* K2TeO3 (P-3), -3% isotropic strain within the (0001) plane: HSE06@PBE calculated minimum direct energy gap 4.936 eV
* ScCdInO4 (Imma): DFT (PBE) calculated band gap Eg 1.84 eV
* ScAuCdAl (F-43m): r2SCAN meta-GGA DOS within ~0.2 eV of EF 0.304 states/eV per atom, mean Fermi speed 7.958 10⁵ m/s
* PtPdSi2 (P2_1/m), +2.4% axial strain in the [001] direction: DFT (PBEsol) first-shell Pt bond distance (max.) 2.954 Å, average transverse strain -0.860 %
* WTiSi4 (C2/m): PET-MAD-S 1.6 (machine-learned potential) mean atomic volume 13.6 Å^3/atom
* CrN (I4/mmm), at p = 2.5 GPa: DFT (PBE) (remark: doubtful) DOS within ~0.4 eV of EF 0.545 states/eV per atom
* Pb3HfTi2O9 (Cmmm), at p = 4 GPa: optB88-vdW (remark: doubtful) hole effective mass mh* harmonically averaged over directions 0.463 m_e
* CdTe (P6_3/mmc): PET-OMat-S (machine-learned potential) (remark: doubtful: it includes the strain energy of another functional's geometry) E_form -0.24 eV atom⁻¹; vs expt.: CdTe (F-43m): formation enthalpy -101 kJ/mol (at 298 K, by metal solution calorimetry)
* NiAg3 (P4/mmm): DFT (PBEsol) (remark: doubtful) DOS within ~0.2 eV of EF 0.564 states/eV per atom
* ScIn3N4 (P3m1): PET-MAD-S 1.6 (machine-learned potential) mean atomic volume 15.3 Å^3/atom
* SnPSe3 (P2_1/c), -2% axial strain in the [100] direction: HSEsol calculated minimum direct energy gap 1.990 eV; vs expt.: unstrained SnPSe3 (P21/c): band gap 1.73 eV (single crystal)
* GeSi5N8 (I-4), +1% isotropic strain within the (110) plane: DFT (PBE) unit-cell edge length c 6.650 Å, mass density 3.784 g/cm^3, mean nearest-neighbour (NN) spacing 1.764 Å, minimum first-shell coordination distance d_min of Si 1.742 Å, first-shell Si bond distance (max.) 1.784 Å, relative change in the (110) interplanar spacing -0.550 %